DFT results

r2SCAN gives NaBa3N (space group P63/mmc) an a of 8.516 Å and a cell length c of 6.930 Å. Measurements on NaBa3N (P63/mmc) find a = 8.441 Å.
r2SCAN gives Co6ZrSi4 (space group P-6m2, No. 187) an a of 6.463 Å and a cell length c of 3.545 Å.
r2SCAN gives CrCu3Se4 (space group P-43m, No. 215) an a of 5.596 Å.
r2SCAN gives LaZn5Ga7 (space group C2, No. 5) an a of 10.59 Å, a lattice parameter b of 8.971 Å and a cell length c of 5.618 Å.